Task: estimate the GGA-PBEsol result for triclinic NaO4Se [P-1, No. 2] (remark: doubtful).
Answer: directionally averaged hole effective mass (harmonic mean) 7.546 m_e

Task: estimate the r2SCAN meta-GGA result for La4Si2O [I4/mmm].
Answer: density of electronic states g(E) within roughly 0.2 eV on either side of the Fermi level 0.948 states/eV per atom

Q: What does PET-MAD-S 1.6 (machine-learned potential) give for chalcopyrite CuInS2 (+1% strain applied along the [100] axis)?
A: The cell volume per atom is 21.3 Å³/atom.
In the lab, unstrained CuInS2 (I-42d) shows a volume of 21.22 Å³/atom (diffraction).

Q: What does GGA-PBEsol give for tetragonal Fe4Mn4Ni [I4/mmm, No. 139]?
A: The net spin moment is 1.22 μB per atom.

Q: What does HSE06 hybrid DFT give for rhombohedral Te8Ti3V [R-3m, No. 166]?
A: The computed VBM–CBM gap is 0.00 eV.

Q: What does r2SCAN meta-GGA give for orthorhombic BrF3Tl4 [Pmmm, No. 47]?
A: The cell volume per atom is 25.9 Å³/atom.

Q: What does HSE06 hybrid DFT give for Ba2Zn2GeSn [P-6m2] (+3% uniaxial strain along [0001])?
A: The computed VBM–CBM gap is 0.00 eV.

Task: estimate the GGA-PBEsol result for monoclinic Ge5O12Si [Cm, No. 8] (6 GPa).
Answer: cell volume per atom 12.6 Å³/atom